First-principles data

1. ordered GeSe0.5Te0.5 (space group Pmm2): WC formation enthalpy -0.16 eV per atom
2. Ta2NbRu (space group P4/mmm), -1.5% biaxial strain in the (100) plane: SCAN N(E) within ~0.2 eV of EF 0.475 states/eV per atom, average Fermi velocity 5.883 10⁵ m/s, energy difference ΔE with respect to the unstrained lattice 8.135 meV per atom, average of the two in-plane principal stresses (tension taken as positive) -5.217 GPa
3. Ca2ZnCd3Ga2Al2 (space group C2): PET-OMat-S (machine-learned potential) Voigt–Reuss–Hill shear modulus 24.66 GPa, VRH Young's modulus 63.45 GPa, maximum phonon frequency at Γ (simulation cell) 249.7 1/cm, CaZn2GaAl–CaCd2GaAl mixing energy (Imm2 endmembers as reference) 6.256 meV per atom, ν (Hill average) 0.286, isotropic aggregate VP 4.037 km s⁻¹
4. NaICl2 (space group C2/c), +1% biaxial strain in the (001) plane: HSE06 hybrid DFT calculated band gap 2.72 eV
5. HfMoGe (space group Pnma), +1% uniaxial strain along [010]: r²SCAN+D3(BJ) mean atomic volume 16.9 A^3/atom
6. Cs4SeS5 (space group Cm), on the lattice of Fr4SeS5: r2SCAN meta-GGA (remark: without LO-TO splitting) highest-frequency Γ mode without LO–TO splitting 459 1/cm
7. NiRhCu8 (space group P2/m): DFT (PBEsol) (remark: without LO-TO splitting) highest-frequency Γ mode without LO–TO splitting 273 1/cm
8. Sc2InSe (space group R-3m): MS-PBEl formation enthalpy -1.02 eV per atom
9. ZrNb2AlC2 (space group P63/mmc): HSE06 hybrid DFT N(E) within ~0.4 eV of EF 0.244 states/eV per atom
10. MgInAlSe4 (space group I-4): DFT (PBEsol) (remark: doubtful) directionally averaged hole effective mass (harmonic mean) 1.306 m_e
11. 2H-tungsten(IV) telluride (space group P63/mmc), +2.4% biaxial strain in the (0001) plane, other dimensions held: DFT-LDA energy difference ΔE with respect to the unstrained lattice 15.86 meV per atom, average of the two in-plane principal stresses (tension taken as positive) 4.195 GPa
12. InAl4P3As2 (space group R3m): r2SCAN meta-GGA lattice parameter a 3.990 Å, lattice parameter c 48.88 Å, volumetric mass density 3.441 g/cm3, mean nearest-neighbour distance 2.402 Å, shortest In nearest-neighbour distance 2.498 Å, maximum first-shell bond length around indium 2.630 Å
13. NaLuO2 (space group P63/mmc), -2% uniaxial strain along [1-100]: DFT (PBEsol) mean atomic volume 13.0 A^3/atom
14. ordered CdS0.5Se0.5 (space group I-42d): N12 mean atomic volume 26.5 A^3/atom
15. ordered Sc0.5In0.5N (space group I41/amd), +1.5% biaxial strain in the (001) plane: PET-MAD-S 1.6+D3(BJ) (machine-learned potential) mean atomic volume 12.0 A^3/atom
16. Ag5Sn (space group P-62m), -2% biaxial strain in the (0001) plane: HSE06 hybrid DFT (remark: without LO-TO splitting) highest-frequency Γ mode without LO–TO splitting 152 1/cm
17. Zr2PtS4Se2 (space group P3m1): rVV10 (remark: without LO-TO splitting) highest-frequency Γ mode without LO–TO splitting 320 1/cm
18. IrTaO4 (space group I41md): r2SCAN meta-GGA formation enthalpy -2.06 eV per atom
19. Sr2CdO2ClBr (space group I4mm): MS1 mean atomic volume 21.5 A^3/atom
20. Pt2AuCu5 (space group I4/mmm): HSE12 calculated band gap 0.00 eV
21. Li2GeSSe2 (space group Imm2): HSE06 hybrid DFT effective mass of electrons 0.39 m_e
22. ScVO4 (scandium orthovanadate) (space group P2/c), at 12 GPa: r2SCAN meta-GGA mean atomic volume 9.6 A^3/atom; vs experiment: ScVO4 (I41/amd) at ambient pressure: volume = 11.72 Å³/atom (diffraction)
23. Al7PAs4Sb2 (space group R3m), on the lattice of Ga7PAs4Sb2: r2SCAN meta-GGA calculated Eg^dir 1.217 eV
24. Al4SeS3H4 (space group P1): r²SCAN+D3(BJ) (remark: doubtful) directionally averaged hole effective mass (harmonic mean) 2.638 m_e